{"formula": "trigonal BaMnO₆Pt", "sg": "No. 149", "case": "(11-20) facet, 5.1 Å slab", "xc": "HISS", "remark": "doubtful: the cells may be in different spin or electronic states, so their differences needn't come from the stated change", "calculated E_gap [eV]": 2.72}
{"formula": "AlBaGa₃", "case": "slab cut parallel to the (100) plane, thickness ~11 Å, Sn replacing the outermost Al atoms", "xc": "HSE06", "calculated E_gap [eV]": 0.00}
{"formula": "triclinic CoLaN₃", "sg": "No. 2", "xc": "HSE06", "remark": "doubtful: the k-points may have missed a band edge, or a crossing of bands", "calculated E_gap [eV]": 1.57}
{"formula": "orthorhombic GeNbTa", "sg": "No. 62", "case": "(0 0 1) facet, 16.9 Å slab", "xc": "GGA-PBEsol", "calculated E_gap [eV]": 0.00}
{"formula": "YTaIr2Sb2", "sg": "Pmn21", "case": "(110) surface, 12.0 Å film", "xc": "SCAN+rVV10", "remark": "doubtful: the gap is so narrow that the bands may be crossed or inverted", "calculated E_gap [eV]": 0.12}
{"formula": "orthorhombic Al₅Rh₆Ti", "sg": "No. 65", "case": "(0 1 0) facet, 12.6 Å slab", "xc": "HSE06", "calculated E_gap [eV]": 0.00}
{"formula": "tetragonal F₆MgMnRb₂", "sg": "No. 123", "xc": "GGA-PBEsol", "remark": "not the ground state", "calculated E_gap [eV]": 2.01}
{"formula": "triclinic InS₂Sb₃Te₄", "sg": "No. 1", "xc": "HSE06+D3(BJ)", "calculated E_gap [eV]": 0.64}
{"formula": "Cs2AgRhF6", "sg": "Fm-3m", "case": "(110) surface, 6.2 Å film", "xc": "HSE06", "calculated E_gap [eV]": 3.15}
{"formula": "monoclinic Fe₁₃Si₂", "sg": "No. 12", "case": "(1 0 0) facet, 11.3 Å slab", "xc": "HSE06", "calculated E_gap [eV]": 0.00}
{"formula": "trigonal Na₃Bi (sodium bismuthide)", "sg": "No. 165", "case": "(0001) facet, 14.4 Å slab", "xc": "HSE06", "calculated E_gap [eV]": 0.41, "lab value": "Na3Bi (P63/mmc): band gap 0.36 eV (film, 1 layer, 5 K, scanning tunnelling spectroscopy)"}
{"formula": "triclinic AuCoF₆", "sg": "No. 2", "case": "atomically thin sheet, number of layers: 1", "xc": "HSE12", "calculated E_gap [eV]": 4.16}
{"formula": "In₃Ru", "case": "slab cut parallel to the (100) plane, thickness ~10 Å, Tl replacing the outermost In atoms", "xc": "HISS", "calculated E_gap [eV]": 0.00}
{"formula": "monoclinic CoNiZr₂", "sg": "No. 11", "case": "(1 0 0) facet, 9.8 Å slab", "xc": "GGA-PBEsol", "calculated E_gap [eV]": 0.00}
{"formula": "WSTe", "sg": "Imm2", "case": "sheet, 2 layers", "xc": "HSE06+D3(BJ)", "calculated E_gap [eV]": 1.51}
{"formula": "CdI2-type CaI2", "sg": "P-3m1", "xc": "HSE06+D3", "calculated E_gap [eV]": 4.74, "lab value": "band gap 6.0 eV"}